[r2SCAN+U] monoclinic molybdenum pentoxide (Mo2O5) [C2/c, no. 15]: volume = 15.1 Å³ per atom
[HSE06 hybrid DFT] monoclinic YOsO4 [P21/c, no. 14]: computed least direct gap = 2.24 eV
[r2SCAN meta-GGA] triclinic Si3O4 [P-1, no. 2]: volume = 16.3 Å³ per atom
[r2SCAN meta-GGA] tetragonal Zr2TaW2C3 [I4/mmm, no. 139], (110) facet: work function = 4.19 eV
[r2SCAN+rVV10] triclinic FeTa2Te6 [P-1, no. 2]: density = 7.69 g/cm³, energy above competing phases = 57 meV/atom, cohesive energy = 4.34 eV/atom, states at Fermi level = 0.36 per eV per atom
[r2SCAN meta-GGA] monoclinic Ni3PtSi4 [P21/m, no. 11]: density = 7.89 g/cm³, energy above competing phases = 6 meV/atom, cohesive energy = 5.32 eV/atom, states at Fermi level = 0.27 per eV per atom
[r2SCAN meta-GGA] BaNi2Al [Cmme]: computed band gap = 0.00 eV
[r2SCAN+U] rhombohedral Fe2AlMoO6 [R3, no. 146]: largest atomic moment = 3.89 μB, magnetisation = 0.00 T, lead of parallel spins over the best other order = -200 meV per magnetic atom
[r2SCAN meta-GGA] tetragonal Mo2CoNiPt3 [I4mm, no. 107] (remark: the magnetic order is undecided): magnetic moment = 0.46 μB per atom
[r2SCAN meta-GGA] tetragonal Rb7Mg3Os2Ta2O12F9 [P4/nmm, no. 129]: bulk modulus = 124 GPa
[r2SCAN meta-GGA] triclinic Ba6Bi2O11 [P1, no. 1], no spin: volume = 18.6 Å³ per atom
[r2SCAN+U] tetragonal cuprous ferrite (CuFeO2) [I-4m2, no. 119]: largest atomic moment = 3.71 μB, magnetisation = 0.00 T, lead of parallel spins over the best other order = -236 meV per magnetic atom; vs measured: CuFeO2 (delafossite, rhombohedral, R-3m): saturation moment per atom 1.25 μB (powder, in a saturating field, 8 K, pulsed-field magnetization); CuFeO2 (R-3m): ordered moment 4.4 μB (for Fe, by neutron diffraction)